According to DFT-PBEsol, Cs4AsI (space group R-3m) has a theoretical energy band gap of 0.00 eV.

According to HISS+SOC, Mo6C5 (space group C2/m) (on the lattice of Nb6C5) has a theoretical energy band gap of 0.00 eV.

At the r2SCAN0 level, LiNbRhTl (space group F-43m, No. 216) shows a theoretical energy band gap of 2.11 eV.

At the DFT-HSE06 level, Nb10Mo (space group C2/m) (at 8 GPa) shows a theoretical energy band gap of 0.00 eV.

At the DFT-PBEsol level, Ba6AlBiSb (space group P-6) shows a theoretical energy band gap of 0.00 eV.

At the DFT-r2SCAN level, Rb2CuAgHfTe4 (space group C222, No. 21) (at 4 GPa) shows a theoretical energy band gap of 1.37 eV.

At the v2-sregTM level, Ti5Al (space group Cmmm, No. 65) ((001) biaxial strain, ε = +0.8%) shows a theoretical energy band gap of 0.00 eV.

At the HSE06+D3 level, Ga6TeSe2S3 (space group P3m1, No. 156) shows a theoretical energy band gap of 0.86 eV.

According to DFT-r2SCAN, Ta3Nb3W4Mo4 (space group Amm2, No. 38) (Amm2 ordering, 50% unlike pairs) has a theoretical energy band gap of 0.00 eV.

At the PBEsol+DMFT level, C4H10Br2CuN10 (space group P-1) (at 4 GPa) shows a theoretical energy band gap of 1.53 eV.

According to GW (G0W0@HSE06), NaP3O8 (space group C2/m, No. 12) has a theoretical energy band gap of 8.66 eV.

According to vdW-DF3-opt2, Cs4RbKSb2 (space group P-6m2, No. 187) (remark: doubtful: the gap is so narrow that the bands may be crossed or inverted) has a theoretical energy band gap of 0.04 eV.

At the WC level, Ba2NbO4 (space group I4/mmm, No. 139) shows a theoretical energy band gap of 0.00 eV.

At the DD-PBE0 level, indium β-alumina (InAl11O17) shows a theoretical energy band gap of 6.01 eV.

According to DFT-HSE06, alpha-cadmium diphosphide ((100) biaxial strain, ε = +2%) has a theoretical energy band gap of 2.05 eV. Measurements on unstrained CdP2 (phase not stated) find a band gap of 1.93 eV (approximate).

At the DFT-r2SCAN level, lithium hexafluorotitanate (space group P4_2/mnm, No. 136) ((100) biaxial strain, ε = +2.4%) (remark: doubtful: the cell may not be fully relaxed) shows a theoretical energy band gap of 5.06 eV.

According to DFT-HSE06, Zn2SnGeN4 (space group Pmn2_1, No. 31) ((010) biaxial strain, ε = +1.5%) has a theoretical energy band gap of 1.89 eV.

According to DFT-r2SCAN, Ge5SSe3Te (space group R3m, No. 160) (R3m ordering, 14% unlike pairs) has a theoretical energy band gap of 0.34 eV.

At the DFT-HSE06 level, CuPS3 (space group P-1, No. 2) shows a theoretical energy band gap of 0.00 eV. When CuPS3 (P42/mnm) is measured, the band gap is 2.2 eV (298 K, UV-vis diffuse reflectance).

According to r2SCAN0, Cu4In2Al2S6TeSe (space group P1, No. 1) has a theoretical energy band gap of 2.79 eV.

According to DFT (LDA), orthorhombic tantalum(V) nitride has a theoretical energy band gap of 1.08 eV.

At the DFT-HSE06 level, Pt2Cu (space group Fd-3m) shows a theoretical energy band gap of 0.00 eV.

According to HSEsol, WRu6Ti5 (space group Cmmm) (on the lattice of WRu6Al5) has a theoretical energy band gap of 0.00 eV.

According to DFT-HSE06, Ga2B3N3P2 (space group I-4m2) (at 3 GPa) has a theoretical energy band gap of 0.00 eV.